Calculated properties

At the r²SCAN, harmonic level, Cu<sub>8</sub>In<sub>7</sub>SbSe<sub>8</sub>S<sub>8</sub> in C2 shows a lowest zone-centre optical mode frequency calculated with r2SCAN (negative if imaginary) of -29 cm-1, a highest zone-centre mode frequency from r²SCAN, neglecting LO–TO splitting of 305 cm-1, a minimum r2SCAN phonon frequency at cell-doubling zone-boundary points (negative if imaginary) of -31 cm-1, a phonon ω<sub>min</sub> (r2SCAN, negative if imaginary, else 0) of -31 cm-1 and a highest frequency in the r²SCAN phonon dispersion of 311 cm-1.
At the r²SCAN+rVV10, harmonic level, Sr<sub>2</sub>MgBi<sub>2</sub> in Cmc2<sub>1</sub> shows a lowest zone-centre optical mode frequency calculated with r2SCAN (negative if imaginary) of 47 cm-1, a highest zone-centre mode frequency from r²SCAN, neglecting LO–TO splitting of 238 cm-1, a minimum r2SCAN phonon frequency at cell-doubling zone-boundary points (negative if imaginary) of 17 cm-1, a phonon ω<sub>min</sub> (r2SCAN, negative if imaginary, else 0) of 0 cm-1, a highest frequency in the r²SCAN phonon dispersion of 258 cm-1 and an average phonon frequency (r2SCAN) of 109 cm-1.
According to r²SCAN, harmonic, half-Heusler ZrIrAs has a lowest zone-centre optical mode frequency calculated with r2SCAN (negative if imaginary) of 169 cm-1, a highest zone-centre mode frequency from r²SCAN, neglecting LO–TO splitting of 220 cm-1, a minimum r2SCAN phonon frequency at cell-doubling zone-boundary points (negative if imaginary) of 87 cm-1, a phonon ω<sub>min</sub> (r2SCAN, negative if imaginary, else 0) of 0 cm-1, a highest frequency in the r²SCAN phonon dispersion of 258 cm-1 and an average phonon frequency (r2SCAN) of 168 cm-1.
At the r²SCAN+rVV10, harmonic level, Sr2SiS4 in P21/m shows a lowest zone-centre optical mode frequency calculated with r2SCAN (negative if imaginary) of -15 cm-1, a highest zone-centre mode frequency from r²SCAN, neglecting LO–TO splitting of 547 cm-1, a minimum r2SCAN phonon frequency at cell-doubling zone-boundary points (negative if imaginary) of 18 cm-1, a phonon ω<sub>min</sub> (r2SCAN, negative if imaginary, else 0) of -15 cm-1 and a highest frequency in the r²SCAN phonon dispersion of 575 cm-1.
According to harmonic phonons (r²SCAN, with PBEsol+U's Born charges), Ag3MgF6 in P21/c has a lowest zone-centre optical mode frequency calculated with r2SCAN (negative if imaginary) of 43 cm-1, a highest zone-centre mode frequency from r²SCAN, neglecting LO–TO splitting of 468 cm-1, a minimum r2SCAN phonon frequency at cell-doubling zone-boundary points (negative if imaginary) of -2 cm-1 and a highest frequency in the r²SCAN phonon dispersion of 513 cm-1.
Measurements on K2WO4 (C2/m) find a highest zone-centre phonon of 927 cm⁻¹ (powder, Raman spectroscopy). At the r²SCAN, harmonic level, potassium wolframate in C2/m shows a lowest zone-centre optical mode frequency calculated with r2SCAN (negative if imaginary) of 36 cm-1, a highest zone-centre mode frequency from r²SCAN, neglecting LO–TO splitting of 942 cm-1, a minimum r2SCAN phonon frequency at cell-doubling zone-boundary points (negative if imaginary) of -13 cm-1 and a highest frequency in the r²SCAN phonon dispersion of 943 cm-1.
According to r²SCAN, harmonic, Hf4BN3 in Pm-3m has a lowest zone-centre optical mode frequency calculated with r2SCAN (negative if imaginary) of 148 cm-1, a highest zone-centre mode frequency from r²SCAN, neglecting LO–TO splitting of 621 cm-1, a minimum r2SCAN phonon frequency at cell-doubling zone-boundary points (negative if imaginary) of 80 cm-1, a phonon ω<sub>min</sub> (r2SCAN, negative if imaginary, else 0) of 0 cm-1, a highest frequency in the r²SCAN phonon dispersion of 697 cm-1 and an average phonon frequency (r2SCAN) of 334 cm-1.
According to r²SCAN+rVV10, harmonic, K<sub>3</sub>BiTe<sub>3</sub> in P2<sub>1</sub>3 has a lowest zone-centre optical mode frequency calculated with r2SCAN (negative if imaginary) of 25 cm-1, a highest zone-centre mode frequency from r²SCAN, neglecting LO–TO splitting of 149 cm-1, a minimum r2SCAN phonon frequency at cell-doubling zone-boundary points (negative if imaginary) of 19 cm-1, a phonon ω<sub>min</sub> (r2SCAN, negative if imaginary, else 0) of 0 cm-1, a highest frequency in the r²SCAN phonon dispersion of 155 cm-1 and an average phonon frequency (r2SCAN) of 90 cm-1.
According to harmonic phonons (r²SCAN, with PBEsol+U's Born charges), Sr3IrO6 in P21/c has a lowest zone-centre optical mode frequency calculated with r2SCAN (negative if imaginary) of 71 cm-1, a highest zone-centre mode frequency from r²SCAN, neglecting LO–TO splitting of 730 cm-1, a minimum r2SCAN phonon frequency at cell-doubling zone-boundary points (negative if imaginary) of -7 cm-1 and a highest frequency in the r²SCAN phonon dispersion of 730 cm-1.
According to r²SCAN, harmonic, Cs<sub>3</sub>ScSe<sub>3</sub> in C2/m has a lowest zone-centre optical mode frequency calculated with r2SCAN (negative if imaginary) of 27 cm-1, a highest zone-centre mode frequency from r²SCAN, neglecting LO–TO splitting of 318 cm-1, a minimum r2SCAN phonon frequency at cell-doubling zone-boundary points (negative if imaginary) of 12 cm-1, a phonon ω<sub>min</sub> (r2SCAN, negative if imaginary, else 0) of 0 cm-1, a highest frequency in the r²SCAN phonon dispersion of 325 cm-1 and an average phonon frequency (r2SCAN) of 101 cm-1.
According to r²SCAN, harmonic, Ca7PbPd8Te8O48 in P-3 (element: Pb) has a lowest zone-centre optical mode frequency calculated with r2SCAN (negative if imaginary) of 61 cm-1, a highest zone-centre mode frequency from r²SCAN, neglecting LO–TO splitting of 689 cm-1, a minimum r2SCAN phonon frequency at cell-doubling zone-boundary points (negative if imaginary) of 45 cm-1, a phonon ω<sub>min</sub> (r2SCAN, negative if imaginary, else 0) of 0 cm-1, a highest frequency in the r²SCAN phonon dispersion of 691 cm-1 and an average phonon frequency (r2SCAN) of 390 cm-1.
At the r²SCAN+rVV10, harmonic level, ScInTe<sub>3</sub> in P3m1 shows a lowest zone-centre optical mode frequency calculated with r2SCAN (negative if imaginary) of 25 cm-1, a highest zone-centre mode frequency from r²SCAN, neglecting LO–TO splitting of 241 cm-1, a minimum r2SCAN phonon frequency at cell-doubling zone-boundary points (negative if imaginary) of 16 cm-1, a highest frequency in the r²SCAN phonon dispersion of 248 cm-1, an average phonon frequency (r2SCAN) of 120 cm-1 and a r2SCAN ratio of the top to the bottom of the first phonon gap (1 if gapless) of 1.17.
According to r²SCAN, harmonic, Zr<sub>5</sub>Al<sub>3</sub>C in P6<sub>3</sub>/mcm has a lowest zone-centre optical mode frequency calculated with r2SCAN (negative if imaginary) of 23 cm-1, a highest zone-centre mode frequency from r²SCAN, neglecting LO–TO splitting of 657 cm-1, a minimum r2SCAN phonon frequency at cell-doubling zone-boundary points (negative if imaginary) of -7 cm-1 and a highest frequency in the r²SCAN phonon dispersion of 657 cm-1.
According to r²SCAN, harmonic, LaSi in Cmcm has a lowest zone-centre optical mode frequency calculated with r2SCAN (negative if imaginary) of 85 cm-1, a highest zone-centre mode frequency from r²SCAN, neglecting LO–TO splitting of 315 cm-1, a minimum r2SCAN phonon frequency at cell-doubling zone-boundary points (negative if imaginary) of 55 cm-1, a phonon ω<sub>min</sub> (r2SCAN, negative if imaginary, else 0) of 0 cm-1, a highest frequency in the r²SCAN phonon dispersion of 316 cm-1 and an average phonon frequency (r2SCAN) of 166 cm-1.
At the r²SCAN, harmonic level, Cd<sub>2</sub>TeO<sub>5</sub> in C2/c shows a lowest zone-centre optical mode frequency calculated with r2SCAN (negative if imaginary) of 43 cm-1, a highest zone-centre mode frequency from r²SCAN, neglecting LO–TO splitting of 771 cm-1, a minimum r2SCAN phonon frequency at cell-doubling zone-boundary points (negative if imaginary) of -20 cm-1, a phonon ω<sub>min</sub> (r2SCAN, negative if imaginary, else 0) of -20 cm-1 and a highest frequency in the r²SCAN phonon dispersion of 773 cm-1.
According to r²SCAN+rVV10, harmonic, Ga2CrTe4 in P-3m1 has a lowest zone-centre optical mode frequency calculated with r2SCAN (negative if imaginary) of 24 cm-1, a highest zone-centre mode frequency from r²SCAN, neglecting LO–TO splitting of 229 cm-1, a minimum r2SCAN phonon frequency at cell-doubling zone-boundary points (negative if imaginary) of 14 cm-1, a phonon ω<sub>min</sub> (r2SCAN, negative if imaginary, else 0) of 0 cm-1, a highest frequency in the r²SCAN phonon dispersion of 229 cm-1 and an average phonon frequency (r2SCAN) of 125 cm-1.